Simulation summary

## tetragonal CsAgCl₂ (space group #129)
LDA results
volume: 28.3 Å³/atom
measured: CsAgCl2 (Cmcm): volume = 29.84 Å³/atom (diffraction)

## orthorhombic CaAg₂GeS₄ (space group #23), -0.75% uniaxial strain parallel to [100]
AM05 results
energy relative to the unstrained cell: 0.186 meV/atom
uniaxial stress, positive in tension: -0.382 GPa

## TaPt (space group P4/nmm), -3% biaxial strain in the (100) plane
HSE06 results
lowest optical phonon at the zone centre (negative if imaginary): 118.8 cm⁻¹

## tetragonal YIr₂B₂C (space group #139)
PET-OMat-S (machine-learned potential) results
bulk modulus: 224 GPa

## tetragonal Ti₂CuAl (space group #123)
PET-OMat-S (machine-learned potential) results
lowest optical phonon at the zone centre (negative if imaginary): 159.3 cm⁻¹

## Al5P2As3 (space group C2)
rMGGAC results
theoretical band gap: 2.23 eV

## WSSe (space group R3m), +1.5% biaxial strain in the (0001) plane, other dimensions held
HSE06+D3(BJ) results
theoretical smallest direct gap: 2.171 eV
energy relative to the unstrained cell: 7.404 meV/atom
mean in-plane stress, positive in tension: 4.523 GPa
measured: WSSe (alloy, P63/mmc): optical gap = 1.77 eV (1 layer, micro-photoluminescence peak)

## hexagonal TiSi (space group #194)
TM results
volume: 14.6 Å³/atom

## InAl2PAs2 (space group I-4m2)
PET-MAD-S 1.6 (machine-learned potential) results
volume: 23.8 Å³/atom

## La3YAl8 (space group P3m1)
PET-OMat-S (machine-learned potential) results
bulk modulus: 67 GPa

## rhombohedral V₆WO₁₂ (space group #148)
PBEsol+U results
theoretical band gap: 0.77 eV

## orthorhombic Sc₃NiCu₂ (space group #65), under an applied pressure of 8 GPa
PBEsol results
remark: without LO-TO splitting
top optical phonon: 263 cm-1